Computed values

Compound & Space group & Functional & Volume [Å³ per atom] & lab value \\
\hline
eta-AuSn$_4$ & No. 68 & OFR2 & 25 & AuSn4 (Aea2): volume = 24.84 Å³/atom (diffraction) \\